Calculated properties

kutnohorite CaMn(CO₃)₂ by r²SCAN+U -> volume 11.2 Å³ per atom
trigonal La₃RhAu₅In₃ (P3m1) by DFT (r2SCAN) -> width of the hyperbolic range of photon energy 0.00 eV, chroma C* 15, lightness L* 77, redness a* 7, yellowness b* 14, least plasma energy over polarisations 2.80 eV
hexagonal Na₂Te₂ (P6₃/mmc) by r²SCAN+rVV10 -> volume 31.4 Å³ per atom
monoclinic LiIn₃GaP₃TeS (P2) by r²SCAN+rVV10 -> formation energy -0.60 eV per atom
orthorhombic ZnIn₂NF₅ (Pmn2₁) by r²SCAN+rVV10, averaged at 300 K -> mean hole mass 3.64 mₑ
cubic Pd₂S (Pn3̄m) by DFT (r2SCAN) -> volume 21.9 Å³ per atom
InGa3N4 (P63mc) by hybrid DFT (HSE06) -> calculated band gap 2.35 eV [experiment: InGa3N4 (alloy, P63mc): band gap 2.55 eV (film, 105 nm, 295 K, optical transmission)]
orthorhombic CuTa₂O₆ (Immm) by r²SCAN+U -> net magnetic moment 0.00 μB per atom
tetragonal Y₄TaN₅ (I4) by Meep, on r²SCAN -> contrast of the mask's dense lines 99.9 %, mask's difference in best focus between two pitches 11.0 nm
monoclinic Y₅Bi₂O₆F₉ (Pc), temperature: 300 by Boltzmann equation in the hybrid HSE06 -> mean lattice thermal conductivity at 300 K by the Boltzmann equation in HSE06 1.33 W/(m K), lattice thermal conductivity in its worst direction at 300 K by the Boltzmann equation in HSE06 1.13 W/(m K), ratio of the best direction's lattice thermal conductivity to the worst's at 300 K by the Boltzmann equation in HSE06 1.52, mean width of the phonons, as a share of their frequency, in HSE06 at 300 K 4.9 %, share of the lattice thermal conductivity that is tunnelling between modes in HSE06 at 300 K 50 %
hexagonal SrY₅P₂S₄ (P6₃/mmc) by DFT (r2SCAN) -> density 4.41 g/cm³, energy above competing phases 29 meV/atom, cohesive energy 5.61 eV/atom, states at Fermi level 0.33 per eV per atom
Ta8CN7 (Fm-3m) by DFT (r2SCAN) -> density 15.09 g/cm³, energy above competing phases 325 meV/atom, cohesive energy 7.50 eV/atom, states at Fermi level 0.40 per eV per atom
Tb3ZrS6 (Pnnm) by DFT (r2SCAN) -> formation energy -2.26 eV per atom
hexagonal CoAu₃ (P6̄m2) by DFT (r2SCAN) -> net magnetic moment 0.00 μB per atom
tetragonal MgAl₂ (P4/nmm) by r²SCAN+rVV10 -> volume 17.8 Å³ per atom
monoclinic Cu₂GaAlO₄ (C2/m) by DFT (r2SCAN) -> formation energy -1.89 eV per atom
rhombohedral AlTe (R3̄m), carriers: electrons by full matrix elements in PBEsol, on HSE06's bands -> electron mobility from full matrix elements 100 cm²/(V s)
Ag2Cd2Ga2Te3Se3 (C2), gap: G0W0, wavelength: 248, period: 100, width: 30, height: 150 by Meep, on r²SCAN with the gap of G₀W₀@r²SCAN -> wire-grid extinction ratio at 248 nm 60.2 dB, wire-grid transmittance at 248 nm 41 %
CoAl(BO3)2 (R-3), temperature: 300, grain: 20 by Boltzmann equation in r²SCAN -> mean lattice thermal conductivity at 300 K by the Boltzmann equation in r2SCAN 47.72 W/(m K), lattice thermal conductivity in its worst direction at 300 K by the Boltzmann equation in r2SCAN 40.99 W/(m K), ratio of the best direction's lattice thermal conductivity to the worst's at 300 K by the Boltzmann equation in r2SCAN 1.25, mean width of the phonons, as a share of their frequency, at 300 K by the Boltzmann equation in r2SCAN 0.48 %, share of the lattice thermal conductivity that is tunnelling between modes at 300 K by the Boltzmann equation in r2SCAN 0.61 %, mean lattice thermal conductivity in r2SCAN at 300 K in grains of 20 nm 13.7 W/(m K)
Ga19P7Se13 (Cm) by r²SCAN+rVV10 -> calculated least direct gap 0.97 eV
Tm3S4 (Cmmm) by r²SCAN+rVV10 -> width of the clear window above the lowest plasmon 1.61 eV, width of the hyperbolic range of photon energy 0.27 eV, chroma C* 14, lightness L* 38, redness a* -4, yellowness b* -13
Tl2VO3 (P21/m), temperature: 300 by hybrid DFT (HSE06) -> share of the heat-carrying phonons' scattering that is by four-phonon collisions at 300 K by the Boltzmann equation in HSE06 14.5 %, free path beyond which half of the heat is carried at 300 K by the Boltzmann equation in HSE06 2.4 nm
monoclinic CoCrB₂O₆(201) slab (C2/c) by r²SCAN+U -> surface energy 0.96 J/m²
tetragonal TlCuS (P4/nmm), temperature: 900, bands: hse06, carriers: electrons, doping: 19 by AMSET without the carriers' screening of phonons (r²SCAN's bands fitted to HSE06's, with spin-orbit coupling) -> rate at which polar phonons scatter electrons in the pure crystal at 900 K 233.0 per ps, Seebeck coefficient with 10¹⁹ electrons per cm³ at 900 K by AMSET -391 μV/K